Ba₂SrPbSe₄ (space group P2/m) (+2.25% (001) biaxial strain) was studied in TASK, where its calculated smallest direct gap equals 3.376 eV.
In₂GaAlAs₄ (space group R3m) (with the lattice vectors of In₂GaAlP₄) was studied in r2SCAN+SOC, where its calculated smallest direct gap equals 0.799 eV.
ScInAl₂N₄ (space group P-4m2) (10 GPa) was studied in DD-r2SCANH, where its calculated smallest direct gap equals 3.951 eV.
ordered Sc₀.₂₅Al₀.₇₅N (space group Amm2) (-1% (010) biaxial strain) was studied in GW (G0W0 from HSE06), where its calculated smallest direct gap equals 4.971 eV.
Experiment gives Li3VO4 (Pmn21) an optical gap of 3.87 eV (single crystal, UV-visible transmission edge). Within PBEsol, Li₃VO₄ (trilithium vanadate) (space group C2/m) is found to have a calculated smallest direct gap of 0.924 eV.
PbCO₂Cl (space group C2/m) (-2% (010) biaxial strain) was studied in MN15, where its calculated smallest direct gap equals 6.113 eV.
When unstrained SrTe (Fm-3m) is measured, the smallest direct gap is 3.6 eV (optical spectroscopy). SrTe (strontium monotelluride) (space group P6₃/mmc) (uniaxial strain ∥ [11-20]: +2.4%) was studied in r2SCAN+D3(BJ), where its calculated smallest direct gap equals 2.497 eV.
Ga₂Al₂PAs₃ (space group Fmm2) (+1.5% (001) biaxial strain, out-of-plane dimension fixed) was studied in HSE06, where its calculated smallest direct gap equals 1.928 eV.
AlGa₃GeO₈ (space group Cm) was studied in optPBE-vdW, where its calculated smallest direct gap equals 2.839 eV.
As measured, unstrained CuBiS2 (Pnma) has a band gap of 1.65 eV. CuBiS₂ (space group Pnma) (-2.4% uniaxial deformation along [001], cell otherwise fixed) was studied in sX-LDA, where its calculated smallest direct gap equals 1.412 eV.
Within HSE06@PBE, ordered Ga₀.₂₅Al₀.₇₅Sb (space group P-4m2) is found to have a calculated smallest direct gap of 1.494 eV.
alpha-anhydrous beryllium sulfate was studied in PBEsol, where its calculated smallest direct gap equals 7.190 eV.
SnGeO4 (space group I-4m2) (+1% biaxial strain in the (001) plane) was studied in r2SCAN0, where its calculated smallest direct gap equals 4.883 eV.
LaIn₂BiTe₄ (space group P2/m) (+2.4% (001) biaxial strain) was studied in HISS (remark: doubtful: the gap is so narrow that the bands may be crossed or inverted), where its calculated smallest direct gap equals 0.963 eV.
Within HSE06, Zn2WMoN4 (space group P-6m2) is found to have a calculated smallest direct gap of 2.311 eV.
Within HSE12s, AgCuHgSnTe₄ (space group I-4) is found to have a calculated smallest direct gap of 0.341 eV.